First-principles data

tetragonal CsBaNiCl6 (I-4m2) was studied in HSE06 hybrid DFT, where its calculated Eg equals 0.6 eV.
Within HSE06 hybrid DFT, 3R-copper aluminum oxide is found to have a calculated Eg of 3.5 eV.
Within HSE06 hybrid DFT, trigonal TlInF6 (P-31c) is found to have a calculated Eg of 4.7 eV.
Within HSE06 hybrid DFT, tetragonal Sr4MnF10 (I4/m) is found to have a calculated Eg of 6.6 eV.
Within HSE06 hybrid DFT, tetragonal RbKUO4 (I4mm) is found to have a calculated Eg of 3.9 eV.
Ba2YNbO6 (C2/m) was studied in HSE06 hybrid DFT, where its calculated Eg equals 4.6 eV. In experiments on Ba2YNbO6 (Fm-3m), the band gap is 3.8 eV (powder, diffuse reflectance).
C6H9NO6 (Cc) was studied in HSE06 hybrid DFT, where its calculated Eg equals 6.7 eV.
Within HSE06 hybrid DFT, triclinic C26H36N2O4 (P-1) is found to have a calculated Eg of 3.5 eV.
orthorhombic Ag2CrSe2F (Pmmn) was studied in HSE06 hybrid DFT, where its calculated Eg equals 0.5 eV.
Within HSE06 hybrid DFT, ScV(PO4)2 (C2/m) is found to have a calculated Eg of 3.4 eV.
Within HSE06 hybrid DFT, cubic GaAlSn (F-43m) is found to have a calculated Eg of 0.0 eV.
Within HSE06 hybrid DFT, rhombohedral Y8CTe3S3 (R-3m) is found to have a calculated Eg of 0.0 eV.